{"compound": "monoclinic VSn₃Se₈", "space_group": "P2/m, no. 10", "method": "rev-vdW-DF2", "volume per atom [Å3/atom]": 24.5}
{"compound": "hexagonal Sr₂AuCuP₂", "space_group": "P6̄m2, no. 187", "method": "MS0", "enthalpy of formation [eV/atom]": -0.89}
{"compound": "orthorhombic Hf₂ZrTiN₄", "space_group": "Pmmm, no. 47", "method": "hybrid DFT (HSE06)", "remark": "without LO-TO splitting", "maximum zone-center phonon frequency (no LO-TO splitting) [cm⁻¹]": 582}
{"compound": "LiGeP", "space_group": "P63mc", "method": "hybrid DFT (HSE06)", "calculated min. direct gap [eV]": 2.058}
{"compound": "monoclinic Sc₂Bi₄O₉", "space_group": "C2/m, no. 12", "method": "HSE12s", "calculated band-gap energy [eV]": 1.72}
{"compound": "wurtzite boron monophosphide", "system": "under +2.25% shear between [11̄00] and [112̄0]", "method": "DFT (PBEsol)", "mh* (harmonic average over directions) [m_e]": 0.362, "strain energy [meV per atom]": 3.188, "shear stress [GPa]": 3.938}
{"compound": "tetragonal Ir₂GeB₂", "space_group": "I4/mmm, no. 139", "method": "SCAN", "remark": "doubtful: it includes the strain energy of another functional's geometry", "enthalpy of formation [eV/atom]": -0.13}
{"compound": "rhombohedral Zr₂Fe₃Ni", "space_group": "R3̄m, no. 166", "method": "SevenNet-l3i5 (machine-learned potential)", "remark": "not the ground state; without LO-TO splitting", "maximum zone-center phonon frequency (no LO-TO splitting) [cm⁻¹]": 293}
{"compound": "cubic VCu₃", "space_group": "Pm3̄m, no. 221", "method": "hybrid DFT (HSE06)", "bulk modulus B0 [GPa]": 112}
{"compound": "rhombohedral Ir₂Ag₃", "space_group": "R3̄m, no. 166", "method": "DFT (r2SCAN)", "electronic DOS in a window of about ±0.2 eV centered on the Fermi energy [states/eV per atom]": 0.871}
{"compound": "rhombohedral Ga₄Al₂PSb₅", "space_group": "R3, no. 146", "system": "-3% equibiaxial strain in (101̄0)", "method": "DFT (r2SCAN)", "calculated band-gap energy [eV]": 0.18}
{"compound": "orthorhombic ZrCoGa₂", "space_group": "Cmcm, no. 63", "method": "PET-OMat-S (machine-learned potential)", "volume per atom [Å3/atom]": 15.6}
{"compound": "cubic TlPtF₃", "space_group": "Pm3̄m, no. 221", "method": "DFT (LDA)", "electronic DOS in a window of about ±0.2 eV centered on the Fermi energy [states/eV per atom]": 0.259}
{"compound": "orthorhombic MnFe", "space_group": "Pmma, no. 51", "method": "DFT (PBEsol)", "volume per atom [Å3/atom]": 10.0}
{"compound": "ZnAl4Sb4S", "space_group": "R3m", "method": "SevenNet-0 (machine-learned potential)", "remark": "without LO-TO splitting", "maximum zone-center phonon frequency (no LO-TO splitting) [cm⁻¹]": 414}
{"compound": "tetragonal UWN₄", "space_group": "P4/mmm, no. 123", "system": "+0.5% equibiaxial strain in (001)", "method": "DFT (r2SCAN)", "volume per atom [Å3/atom]": 11.0}
{"compound": "Sc3TeS2", "space_group": "P-3m1", "system": "-0.75% biaxial strain in the (0001) plane", "method": "r²SCAN+D3(BJ)", "unit-cell edge length a [Å]": 3.730, "cell parameter along the c axis [Å]": 22.02, "crystal density [g/cm^3]": 4.088, "average nearest-neighbour interatomic distance [Å]": 2.666, "shortest bond length from Te to its first coordination sphere [Å]": 2.869, "longest Te bond length in the first coordination shell [Å]": 2.944}
{"compound": "triclinic Zr₃VTa₆Si₈", "space_group": "P1, no. 1", "method": "MACE-MPA-0 (machine-learned potential)", "volume per atom [Å3/atom]": 16.5}
{"compound": "trigonal NbSn₂S₅Se", "space_group": "P3m1, no. 156", "system": "under uniaxial strain of -1.5% in the [112̄0] direction", "method": "TM", "electronic DOS in a window of about ±0.2 eV centered on the Fermi energy [states/eV per atom]": 0.265}
{"compound": "tetragonal Ba₄BiTe₂I", "space_group": "I4/mmm, no. 139", "method": "hybrid DFT (HSE06)", "remark": "doubtful: it includes the strain energy of another functional's geometry", "enthalpy of formation [eV/atom]": -1.79}
{"compound": "triclinic Cu₄P₃Te₄", "space_group": "P1̄, no. 2", "method": "PET-OMAD-S (machine-learned potential)", "bulk modulus B0 [GPa]": 40}
{"compound": "monoclinic NiSi (nickel monosilicide)", "space_group": "P2₁/c, no. 14", "method": "DFT (r2SCAN)", "calculated band-gap energy [eV]": 0.00, "expt.": "NiSi (Pnma): band gap = 0 eV (a metal, no gap)"}
{"compound": "tetragonal NbW₄Mo₅", "space_group": "P4/mmm, no. 123", "system": "+2% [001] uniaxial strain, lateral dimensions fixed", "method": "DFT (r2SCAN)", "average nearest-neighbour interatomic distance [Å]": 2.757, "shortest bond length from W to its first coordination sphere [Å]": 2.746, "longest W bond length in the first coordination shell [Å]": 2.769}
{"compound": "Mo2SSe3", "space_group": "P3m1", "system": "-1.5% biaxial strain in the (0001) plane", "method": "DFT (LDA)", "calculated min. direct gap [eV]": 1.300}
{"compound": "tetragonal ScVSb", "space_group": "I4/mmm, no. 139", "method": "PET-MAD-S 1.6 (machine-learned potential)", "bulk modulus B0 [GPa]": 87}
{"compound": "hexagonal Ta₂Nb₂MoP₅", "space_group": "P6̄m2, no. 187", "system": "P6̄m2 chemical order, 7% hetero-pairs", "method": "PET-OMAD-S (machine-learned potential)", "enthalpy of formation [eV/atom]": -0.99}
{"compound": "rhombohedral Y₃Ni₃Zn₂N₂", "space_group": "R3̄m, no. 166", "method": "PET-OMat-S (machine-learned potential)", "volume per atom [Å3/atom]": 15.9}
{"compound": "tetragonal BaSrZrTaO₆", "space_group": "I4̄m2, no. 119", "method": "DFT (PBEsol)", "calculated band-gap energy [eV]": 0.00}
{"compound": "In2Ga2STe5", "space_group": "Cm", "system": "+4.5% biaxial strain in the (100) plane", "method": "PET-OMAD-S (machine-learned potential)", "strain energy [meV per atom]": 20.71, "average in-plane stress (tensile positive) [GPa]": 2.132}
{"compound": "Cd3Be2Te5", "space_group": "R3m", "method": "DFT (r2SCAN)", "enthalpy of formation [eV/atom]": -0.43}
{"compound": "W5Rh", "space_group": "P4/mmm", "method": "rMS-RPBEl", "electronic DOS in a window of about ±0.2 eV centered on the Fermi energy [states/eV per atom]": 1.036}
{"compound": "LuAu2", "space_group": "P6/mmm", "system": "+3.6% uniaxial strain along [0001]", "method": "r²SCAN+D4", "calculated band-gap energy [eV]": 0.00}